DFT results

| formula | space group | case | method | calculated smallest direct gap [eV] | expt. |
|---|---|---|---|---|---|
| NaGeI3 | P21/m | 2D form, 1 layer | PBE0@PBE | 4.430 | - |
| MgV2O6 | C2/m | (110)-oriented surface, 9.6 Å film | PBE+U | 2.740 | - |
| SnF2 | P41212 | - | DFT (PBE) | 3.862 | - |
| chalcopyrite ZnGeAs2 | - | - | AM05 | 0.391 | band gap = 1.15 eV |
| BeZnO2 | I-42d | (110) surface, 4.5 Å film | HSE06@PBE | 4.666 | - |
| HgSnCO | R3m | (11-20)-oriented surface, 7.2 Å film | DFT (PBE) | 0.734 | - |
| Zn5S2Se2Te | Imm2 | (100)-oriented surface, 6.0 Å film | DFT (PBEsol) | 1.487 | - |
| YScAlN3 | P3m1 | (11-20) surface, 4.8 Å film | DFT (PBE) | 0.682 | - |
| InGaAlAs3 | P3m1 | (11-20)-oriented surface, 6.2 Å film | HSE06 hybrid DFT | 1.274 | - |
| Ba2YNbO6 | Fm-3m | (110)-oriented surface, 12.0 Å film | HSE06@PBE | 3.914 | bulk Ba2YNbO6 (Fm-3m): band gap = 3.8 eV (powder, diffuse reflectance) |
| SnO2 | - | (001) slab, about 8 Å thick, with Se for the outermost O | DFT (PBEsol) | 0.629 | - |
| ordered Sn0.5Ge0.5S | Cm | (010)-oriented surface, 7.9 Å film | HSE03 | 1.589 | - |